Simulation summary

1. cubic RhSr₂ (space group Fm3̄m): optPBE-vdW electronic density of states near the Fermi level (within about 0.2 eV) 0.963 states/eV per atom, average v_F 3.302 10⁵ m/s
2. tetragonal CuAg₂ (space group P4/mmm): DFT (PBEsol) volume per atom 14.9 Å³/atom
3. monoclinic In₂TlSc₃Te₆ (space group C2/m): hybrid DFT (HSE06) polycrystalline shear modulus in the Voigt-Reuss-Hill approximation 21.79 GPa, Young's modulus E in the Hill approximation 53.99 GPa, frequency of the highest optical mode at Γ in the computed cell 240.6 cm^-1, mixing energy relative to ScInTe₂ and ScTlTe₂ in the R3̄m structure 0.541 meV per atom, ν (Hill average) 0.239, polycrystalline P-wave velocity 3.281 km/s
4. rhombohedral Bi₂S₃ (bismuth sulphide) (space group R3̄c): SevenNet-0 (machine-learned potential) lowest zone-center optical phonon frequency (negative if imaginary) 19.88 cm^-1
5. rhombohedral AgGdO₂ (space group R3̄m): DFT (PBEsol) frequency of the highest optical mode at Γ in the computed cell 598.9 cm^-1, maximum site-projected spin moment 6.845 μ_B
6. rhombohedral Ga₂Hg₂Se₃Te (space group R3m), lattice fixed to that of In₂Ga₂Se₃Te: optB86b-vdW electronic density of states near the Fermi level (within about 0.2 eV) 0.415 states/eV per atom
7. orthorhombic P₃Cl (space group Cmc2₁): r2SCAN+D3(BJ) (remark: doubtful) length of lattice vector a 5.500 Å, c lattice constant 4.464 Å
8. Pb2SbBr (space group R-3m): DFT (PBEsol) lowest zone-center optical phonon frequency (negative if imaginary) 57.09 cm^-1
9. hexagonal Ca₄N₂ClI (space group P6̄m2): hybrid DFT (HSE06) calculated VBM–CBM gap 3.46 eV
10. monoclinic CdZn₅S₄Te₂ (space group Cm): WC calculated VBM–CBM gap 0.88 eV
11. monoclinic Pd₃Pt₆ScY₂ (space group C2/m), biaxially strained by +1.5% in the (010) plane, cell otherwise fixed: DFT (r2SCAN) electronic density of states near the Fermi level (within about 0.4 eV) 0.662 states/eV per atom, strain energy 9.119 meV per atom, average in-plane stress (tensile positive) 5.559 GPa
12. trigonal Zr₂SSeTe₂ (space group P3m1), uniaxially strained by +1.6% along [112̄0], zero transverse strain: rVV10 lowest zone-center optical phonon frequency (negative if imaginary) 18.31 cm^-1
13. tetragonal Al₃NiCoRu (space group P4mm), -2% isotropic strain within the (001) plane: DFT (r2SCAN) (remark: doubtful) free-carrier plasma energy in the c direction 3.479 eV
14. monoclinic SrBa₃Ge₂Te₈ (space group Pm): DFT (r2SCAN) first-shell ⟨d⟩ at the Te site 2.582 Å
15. Na2SO4 (space group I-42m): AM05 calculated lowest direct bandgap 5.333 eV
16. tetragonal YLa₂Ag (space group P4mm): DFT (r2SCAN) ρλ figure of merit for basal-plane transport 11.12 10⁻¹⁶ Ω m², c-axis resistivity–mean free path product 16.23 10⁻¹⁶ Ω m²
17. hexagonal In₃PdRh₂Mg₃ (space group P6̄2m): DFT (PBEsol) E_form -0.42 eV/atom
18. cubic Ta₂NaRbO₆ (space group Fm3̄m): r2SCANh calculated VBM–CBM gap 3.40 eV
19. BaLaO (space group P4/nmm): DFT (PBEsol) (remark: doubtful: it relaxed to a cell whose proportions differ from the given one's by over 8%) bulk modulus B_0 15 GPa
20. hexagonal BaO (baria) (space group P6₃/mmc): DFT (r2SCAN) calculated VBM–CBM gap 2.53 eV; vs lab value: BaO (Fm-3m): band gap = 3.95 eV
21. As2O2Se (space group I4/mmm): hybrid DFT (HSE06) (remark: doubtful) calculated VBM–CBM gap 0.22 eV
22. tetragonal HgCdMg₂Se₄ (space group I4̄2m): MS-PBEl E_form -0.85 eV/atom
23. paramontroseite VO2 (space group Pnma), -1% biaxial strain in the (001) plane: DFT (r2SCAN) net magnetic moment μ 0.33 Bohr magnetons per atom
24. tetragonal Mn₃HfP₂ (space group I4mm): DFT (r2SCAN) electronic density of states near the Fermi level (within about 0.2 eV) 0.514 states/eV per atom, spin polarization near the Fermi level 13.99 %, maximum site-projected spin moment 3.648 μ_B
25. Sn2GeSi (space group C2): PET-OMat-S (machine-learned potential) polycrystalline shear modulus in the Voigt-Reuss-Hill approximation 31.78 GPa, Young's modulus E in the Hill approximation 78.45 GPa, ν (Hill average) 0.234, Vickers hardness (empirical model) 4.798 GPa, polycrystalline P-wave velocity 4.320 km/s, transverse elastic wave velocity in the polycrystal 2.544 km/s
26. Zr4Mo (space group I4/m), on the lattice of Ti4Mo: r2SCAN+rVV10 calculated VBM–CBM gap 0.00 eV
27. cubic NiIrZrCd (space group F4̄3m): rSCAN volume per atom 16.3 Å³/atom
28. triclinic VAg₂AsO₆ (space group P1̄): DFT (r2SCAN) static dielectric constant κ 16.8
29. orthorhombic Lu₃LaO₄F₄ (space group Imm2): r2SCAN+D3(BJ)-ATM (remark: doubtful) orientationally averaged effective hole mass (harmonic average) 3.328 m₀
30. tetragonal Sc₂As (space group P4/nmm): MACE-MPA-0 (machine-learned potential) elastic tensor component C44 46.01 GPa, ν (Hill average) 0.249, polycrystalline P-wave velocity 5.769 km/s, transverse elastic wave velocity in the polycrystal 3.334 km/s, elastic-constant Debye temperature T_D 406.8 K
31. orthorhombic PtK₂Se₂ (space group Immm), applied [100]–[010] shear of +0.75%: DFT (r2SCAN) (remark: without LO-TO splitting) top zone-centre optical mode 215 cm^-1
32. cubic perovskite barium zirconium oxide: HISS+SOC calculated VBM–CBM gap 5.45 eV; vs lab value: band gap = 4.76 eV (cubic perovskite, UV-visible transmittance)